Simulation summary

Task: estimate the HSE result for CaAgAsS₄ (I4̄, tetragonal) (I4̄ configuration, 78% heteroatomic pairs) (remark: doubtful: the cells may differ in a second way, such as a distortion that only some of them made, so their differences needn't come from the stated change).
Answer: theoretical band gap 2.2 eV

Q: What does EAM (force field) give for Ta2Pt9Ni (P4/mmm)?
A: The elastic constant C44 is 58.87 GPa, the Poisson's ratio (Hill average) is 0.410, the longitudinal speed of sound in a polycrystal is 3.673 km/s, the transverse speed of sound in a polycrystal is 1.433 km/s and the elastic Debye temperature is 195.3 K.

Q: What does rSCAN give for VPd₃ (Pm3̄m, cubic) (under biaxial strain of +1% in the (001) plane) (remark: doubtful: the cells may be in different spin or electronic states, so their differences needn't come from the stated change)?
A: The density of states within about 0.2 eV of the Fermi level is 0.907 states/eV per atom, the mean Fermi velocity is 2.839 10⁵ m/s, the spin polarisation near the Fermi level is 62.33 % and the largest spin moment on one atom is 1.700 μB.

Task: estimate the SCAN+rVV10 result for lanthanum monoantimonide (P4/mmm, tetragonal).
Answer: volume 30 Å³ per atom
Measurements on LaSb (Fm-3m) find a volume of 34.35 Å³/atom (diffraction).

Task: estimate the r2SCAN+rVV10 result for Pb₅CdS₃Te₃ (P3m1, trigonal).
Answer: theoretical band gap 0.5 eV

Task: estimate the GGA-PBEsol result for Ca₂TaO₃ (Immm, orthorhombic).
Answer: volume 12 Å³ per atom

Q: What does HSE give for Ni₃Pt₄Cu (P4/mmm, tetragonal) (under 2.5 GPa)?
A: The density of states within about 0.2 eV of the Fermi level is 0.337 states/eV per atom, the spin polarisation near the Fermi level is -30.25 % and the largest spin moment on one atom is 1.325 μB.

Task: estimate the r2SCAN+rVV10 result for CAsF₅N₂OS₂ (P2₁/c, monoclinic).
Answer: formation energy -1.2 eV per atom

Task: estimate the r²SCAN result for Pd₇Pb (Fm3̄m, cubic) (under 6 GPa).
Answer: density of states within about 0.2 eV of the Fermi level 1.129 states/eV per atom

Q: What does PET-OMat-S (machine-learned potential) give for Cs₂InCrBr₆ (Fm3̄m, cubic) (remark: not the ground state)?
A: The shear modulus (Hill average) is 7.71 GPa, the Young's modulus (Hill average) is 19.89 GPa, the elastic constant C11 is 34.68 GPa, the elastic constant C12 is 6.24 GPa, the elastic constant C44 is 4.99 GPa and the Poisson's ratio (Hill average) is 0.289.

Q: What does HSE give for beta-Ga2Se3 (Cc)?
A: The volume is 25 Å³ per atom.
In the lab, it shows a volume of 24.56 Å³/atom (diffraction).

Q: What does GGA-PBEsol give for LiNbRuSi (F4̄3m, cubic) (remark: doubtful: the gap is so narrow that the bands may be inverted)?
A: The mean electron effective mass is 0.30 electron masses.

Q: What does PET-MAD-S 1.6 (machine-learned potential) give for Li₂CdSiTe₄ (I4̄2m, tetragonal)?
A: The volume is 30 Å³ per atom.

Task: estimate the GGA-PBEsol result for hcp Ni (P63/mmc).
Answer: theoretical band gap 0.0 eV
When Ni (Fm-3m) is measured, the band gap is 0 eV (a metal, no gap).

Q: What does HSE give for Y₂RuZnC (P4/mmm, tetragonal)?
A: The density of states within about 0.2 eV of the Fermi level is 0.225 states/eV per atom, the shear modulus (Hill average) is 69.24 GPa, the Young's modulus (Hill average) is 173.6 GPa, the elastic constant C11 is 229.7 GPa, the elastic constant C12 is 23.22 GPa and the elastic constant C13 is 46.02 GPa.

Q: What does r2SCAN+D3(BJ) give for ScTe₃ (Cmcm, orthorhombic)?
A: The volume is 28 Å³ per atom.